CHGNet 0.3.0 (machine-learned potential) predicts that HfN (space group #194) has a volume of 11.7 Å³/atom. As measured, HfN (Fm-3m) has a volume of 11.53 Å³/atom (diffraction).
PBE+U predicts that Gd2Co3Sn5 (space group #72) has a volume of 20.7 Å³/atom.
DFT-LDA gives Pb2ZrSnO6 (space group #87) (at 4 GPa) a volume of 13.2 Å³/atom.
DFT (PBE) predicts that Ir has a volume of 14.5 Å³/atom. In the lab, it shows a volume of 14.15 Å³/atom (diffraction).
PET-MAD-S 1.6 (machine-learned potential) gives SnPb5Si2 (space group #156) (at 6 GPa) a volume of 31.0 Å³/atom.
DFT (PBE) predicts that Nb has a volume of 18.1 Å³/atom. Measurements on it find a volume of 18.56 Å³/atom (diffraction).
DFT (PBEsol) gives 2H-GaAs a volume of 22.7 Å³/atom. In the lab, GaAs (F-43m) shows a volume of 22.59 Å³/atom (diffraction).
DFT (PBEsol) predicts that cubic K2SnCl6 (space group Fm-3m) has a volume of 27.1 Å³/atom. Experimentally, it has a volume of 27.45 Å³/atom (diffraction).